First-principles data

orthorhombic FeRuGa₆ (space group Pmn2₁) by DFT (r2SCAN) → electron effective mass 0.82 m_e
SrFeCoP2 (space group I-4m2) by DFT (r2SCAN) → density of states within about 0.2 eV of the Fermi level 0.366 states/eV per atom, shear modulus (Hill average) 65.13 GPa, Young's modulus (Hill average) 161.4 GPa, elastic constant C11 244.8 GPa, elastic constant C12 64.84 GPa, elastic constant C13 58.98 GPa
tetragonal BeNaAgSiSe₄ (space group I4̄), uniaxially strained by -2.4% along [110], zero transverse strain by DFT (PBEsol) → static dielectric constant 9.4
cubic HfCuSn (space group F4̄3m) by hybrid DFT (HSE06) → elastic constant C44 56.84 GPa, Poisson's ratio (Hill average) 0.284, longitudinal speed of sound in a polycrystal 4.378 km/s, transverse speed of sound in a polycrystal 2.404 km/s, elastic Debye temperature 295.9 K
orthorhombic TiCoCuAl (space group Pmmm) by OFR2 → volume 12.7 Å³/atom
orthorhombic GaAl₂BP₄ (space group Pmm2) by DFT (r2SCAN) → lowest optical phonon at the zone centre (negative if imaginary) 108.3 cm⁻¹, mean lattice thermal conductivity at 300 K 35.76 W/(m K), mean lattice thermal conductivity at 300 K with a single isotope of each element 36.66 W/(m K)
WMoSiGe3 (space group Amm2) by PET-OMat-S (machine-learned potential) → volume 14.9 Å³/atom
Al2PAsO8 (space group Cmmm) by r2SCAN+D3(BJ) (remark: without LO-TO splitting) → highest zone-center phonon 904 cm-1
Ti3NbN4 (space group I4/mmm) by GFN1-xTB (tight binding) → elastic constant C44 105.5 GPa, Poisson's ratio (Hill average) 0.295, longitudinal speed of sound in a polycrystal 7.523 km/s, transverse speed of sound in a polycrystal 4.053 km/s, elastic Debye temperature 659.2 K
cubic antiperovskite Ni₃CuN by PBEsol+DMFT → largest lasting moment of a d shell in the paramagnet 0.197 μB, largest instantaneous moment of a d shell 1.053 μB, mass enhancement of the quasiparticles 1.600
wurtzite MgTe (space group P6₃mc), under biaxial strain of -1.5% in the (0001) plane by HSE12s → volume 32.9 Å³/atom [expt.: unstrained MgTe (P63mc): volume 32.42 Å³/atom (diffraction)]
orthorhombic Li₃Sc₃Ag₃Al₂Ga (space group Imm2) by MACE-MPA-0 (machine-learned potential) → formation energy -0.31 eV/atom
cubic SnSi₇C₈ (space group F4̄3m) by HSE12 → computed smallest direct gap 2.505 eV
hexagonal YAu₂Al₃ (space group P6/mmm) by PET-OMAD-S (machine-learned potential) → elastic constant C44 54.33 GPa, Poisson's ratio (Hill average) 0.284, longitudinal speed of sound in a polycrystal 4.570 km/s, transverse speed of sound in a polycrystal 2.512 km/s, elastic Debye temperature 316.8 K
cubic AgSeF₆ (space group Fm3̄m) by hybrid DFT (HSE06) → computed band gap 0.00 eV
trigonal InAlPAs (space group P3m1), sheared by +3% between the [11̄00] and [0001] axes by DFT (r2SCAN) → lowest optical phonon at the zone centre (negative if imaginary) 43.96 cm⁻¹, mean electronic relative permittivity 8.908, long-wavelength refractive index (mean over directions) 2.985
NaMg2Cd2P3 (space group R-3m) by hybrid DFT (HSE06) → volume 22.2 Å³/atom
trigonal InGaP₂ (space group P3m1), -2.25% axial strain in the [11̄00] direction by GFN1-xTB (tight binding) → volume 23.9 Å³/atom
trigonal Ba₃CaFe₂Se₉ (space group P3m1) by rMS-RPBEl (remark: not the ground state) → magnetic moment 0.00 μB/atom
CsCd2GaSe4 (space group I-42m) by DFT (r2SCAN) (remark: doubtful: two programs disagree under PBEsol) → lattice constant c 9.413 Å
rhombohedral NaFe₂IO₆ (space group R3) by DFT (r2SCAN) → formation energy -1.24 eV/atom
Na2HgCl4 (space group Cmmm) by DFT (r2SCAN) → computed smallest direct gap 2.953 eV
trigonal In₃N₂P (space group P3m1), +3% axial strain in the [112̄0] direction by DFT (PBEsol) → density of states within about 0.4 eV of the Fermi level 0.076 states/eV per atom, energy relative to the unstrained cell 5.452 meV/atom, uniaxial stress, positive in tension 3.116 GPa
orthorhombic MoCu₃ (space group Pmmn) by DFT (r2SCAN) → formation energy 0.36 eV/atom
BaSrCrTaO6 (space group F-43m), at 6 GPa by mTASK (remark: not the ground state) → largest spin moment on one atom 3.002 μB
tetragonal MgCd₃Te₄ (space group I4̄2m) by PET-OMAD-S (machine-learned potential) → mean lattice thermal conductivity at 300 K 4.441 W/(m K), lattice thermal conductivity across the c axis at 300 K 4.527 W/(m K), lattice thermal conductivity along the c axis at 300 K 4.270 W/(m K), mean lattice thermal conductivity at 300 K with a single isotope of each element 4.506 W/(m K)
rhombohedral BeMg₃TeS₃ (space group R3m) by GAM → elastic constant C13 32.02 GPa, elastic constant C33 99.49 GPa, elastic constant C44 22.28 GPa, Poisson's ratio (Hill average) 0.294, longitudinal speed of sound in a polycrystal 5.632 km/s, transverse speed of sound in a polycrystal 3.044 km/s
monoclinic InAl₆Sb₃As₄ (space group C2/m), pressurized to 8 GPa by r2SCAN+SOC → volume 19.3 Å³/atom
Hf4PtZn (space group Cmmm) by MACE-MPA-0 (machine-learned potential) → volume 19.6 Å³/atom
orthorhombic TiTaCSi (space group Pmm2) by PET-MAD-S 1.6 (machine-learned potential) → volume 13.8 Å³/atom
orthorhombic AlGa₂N₃ (space group Imm2) by DFT (PBEsol) → bulk modulus 193 GPa
CaWO4 (space group I41/a), +3% uniaxial strain along [001] by DFT (PBEsol) → lowest optical phonon at the zone centre (negative if imaginary) 70.63 cm⁻¹